Within r2SCAN0, KMgBi [P4/nmm] (+1.5% shear strain between [100] and [001]) is found to have a calculated E_g of 1.87 eV. Experiment gives unstrained KMgBi (P4/nmm) a band gap of 0.02 eV (single crystal, 5.2 K, scanning tunnelling spectroscopy).

Within WC, CaHfLi2Sn4 [P4/mmm] is found to have a calculated E_g of 0.00 eV.

ordered CdSe0.4Te0.6 [R3m] was studied in HSE, where its calculated E_g equals 1.03 eV. Experiment gives CdSe0.4Te0.6 (alloy) a band gap of 1.32 eV (minimum of gap versus composition).

ordered ZrGe0.5Si0.5O4 [P-4m2] ((100)-plane biaxial strain: +3%, cell clamped out of plane) was studied in PBE0@PBE, where its calculated E_g equals 6.95 eV.

WRuN2 [P4/mmm] was studied in r2SCAN+rVV10, where its calculated E_g equals 0.00 eV.

Within HSE06@PBE, ordered In0.25Ga0.75Se0.75S0.25 [P3m1] ((0001)-plane biaxial strain: -1.6%) is found to have a calculated E_g of 1.80 eV.

BaB2ZrO6 [R-3] ((0001)-plane biaxial strain: -3%) was studied in HSE06@PBE, where its calculated E_g equals 6.78 eV.

perovskite BaZrS3 [Pnma] (-4.5% biaxial strain in the (010) plane) was studied in HSE06@PBE, where its calculated E_g equals 1.54 eV. When unstrained BaZrS3 (perovskite, Pnma) is measured, the band gap is 1.73 eV (direct, UV-Vis and photoluminescence).

Mg2SSe [P4/mmm] (+1.5% uniaxial strain along [110], other dimensions held) was studied in HSE06@PBE, where its calculated E_g equals 3.07 eV.

Nb3Hf5C8 [P4/mmm] ((100)-plane biaxial strain: +0.75%) was studied in LDA, where its calculated E_g equals 0.00 eV.

Ga3Cd2CoHo [P-4m2] ((001)-plane biaxial strain: +3%, cell clamped out of plane) was studied in GGA-PBE, where its calculated E_g equals 0.00 eV.

ordered GaTe0.5S0.5 [Ima2] ((001)-plane biaxial strain: +1.5%) was studied in GGA-PBE, where its calculated E_g equals 0.21 eV.

Within GW (G0W0@PBEsol), tetragonal perovskite TiPbO3 is found to have a calculated E_g of 3.44 eV.

Pt3TiSi4 [Pm] ((001)-plane biaxial strain: +1.5%) was studied in r²SCAN, where its calculated E_g equals 0.00 eV.

Within GGA-PBEsol, ordered Mg0.5Zn0.5Ga0.5Al1.5O4 [R3m] ((0001)-plane biaxial strain: -0.8%) is found to have a calculated E_g of 3.94 eV.

Within GGA-PBE, BiNaCs2I6 [P4/mmm] (P4/mmm-ordered, unlike-pair fraction 67%) is found to have a calculated E_g of 0.69 eV.

ZnPbO2 [P4mm] (+2.4% strain applied along the [110] axis) was studied in HSE06@PBE, where its calculated E_g equals 2.92 eV.

CoSi [P6_3/mmc] (wurtzite input cell) was studied in GGA-PBEsol, where its calculated E_g equals 0.00 eV.

B20 RuGe [P213] (-0.75% biaxial strain in the (001) plane) was studied in GGA-PBEsol (remark: doubtful: the gap is so narrow that the bands may be crossed or inverted), where its calculated E_g equals 0.09 eV. Experimentally, unstrained RuGe (B20 cubic, P213) has a band gap of 0.15 eV (ceramic, electrical resistivity).

Al4PtCo2Ru [Cmmm] ((001)-plane biaxial strain: -1.5%) was studied in r²SCAN, where its calculated E_g equals 0.00 eV.

Within GGA-PBEsol, RuNiGa2 [P4/mmm] (+1.5% shear strain between [100] and [001]) is found to have a calculated E_g of 0.00 eV.

Within r²SCAN, MoZr2N3 [I4/mmm] is found to have a calculated E_g of 0.00 eV.

Within B3LYP, SrCsBrCl2 [P4/mmm] is found to have a calculated E_g of 6.16 eV.

Within r²SCAN, β-Sn3N4 (-1.5% strain applied along the [0001] axis) is found to have a calculated E_g of 0.54 eV. Experiment gives unstrained Sn3N4 (γ, spinel, Fd-3m) a band gap of 1.55 eV.